1. AgS$_{2}$Cl$_{6}$ [P$\bar{1}$, no. 2]: r2SCAN+rVV10 atomic volume 25 A^3/atom
2. Cu$_{2}$PtSr$_{3}$As$_{3}$ [P$\bar{6}$2m, no. 189]: r2SCAN+rVV10 atomic volume 23 A^3/atom
3. TcCe$_{2}$Si$_{3}$ [P6/mmm, no. 191]: PBE atomic volume 20 A^3/atom
4. NaFe3O6 [R3]: r2SCAN atomic volume 10 A^3/atom
5. Ba$_{2}$BC$_{3}$N$_{3}$ [R3m, no. 160]: PBEsol atomic volume 18 A^3/atom
6. ScPtCu [Cmcm]: PBEsol atomic volume 16 A^3/atom
7. lithium calcium germanate [I$\bar{4}$2m, no. 121]: HSEsol atomic volume 11 A^3/atom [observed: volume 10.89 Å³/atom (diffraction)]
8. MnMo$_{2}$B$_{2}$ [P4/mbm, no. 127]: PBE atomic volume 11 A^3/atom
9. BOF [Pmc21]: r2SCAN+D4 atomic volume 10 A^3/atom
10. lanthanum tungsten nitride [C2/m, no. 12], NSP calculation: r2SCAN atomic volume 20 A^3/atom
11. CdNa$_{2}$O$_{2}$ [C2, no. 5]: HSE06 atomic volume 14 A^3/atom
12. ZnGeI$_{4}$ [Pm, no. 6]: r2SCAN+D4 atomic volume 38 A^3/atom